{"formula": "3C-SiC", "sg": "F-43m", "case": "(110)-plane biaxial strain: +3%", "xc": "GFN1-xTB (tight binding)", "volume per atom [Å^3/atom]": 11.8, "expt.": "unstrained SiC (F-43m): volume 10.35 Å³/atom (diffraction)"}